## MoTi₃ (Cmmm, #65)
r2SCAN+D3(BJ)-ATM results
average volume per atom: 16 Å³/atom

## AlNi₄As₃ (P6̄m2, #187)
DFT-PBEsol results
average volume per atom: 14 Å³/atom

## Fe₃Y₂LaSi₆ (C2/m, #12)
DFT-PBEsol results
average volume per atom: 17 Å³/atom

## Ag₃TiS₄ (P4̄3m, #215)
DFT-PBEsol results
average volume per atom: 26 Å³/atom

## hexagonal BaBr2 (P-62m), -1.5% uniaxial strain along [1-100]
DFT (LDA) results
average volume per atom: 31 Å³/atom
experimental value: unstrained BaBr2 (Pnma): volume = 33.90 Å³/atom (diffraction)

## SnO2 (Cc)
DFT-HSE06 results
average volume per atom: 23 Å³/atom
experimental value: SnO2 (P42/mnm): volume = 11.91 Å³/atom (diffraction)

## Nb₃TaC₄ (Pm3̄m, #221)
r2SCAN-L results
average volume per atom: 11 Å³/atom

## ZnPt₂Rh (Cmmm, #65), -1.5% biaxial strain in the (001) plane
DFT-PBEsol results
average volume per atom: 14 Å³/atom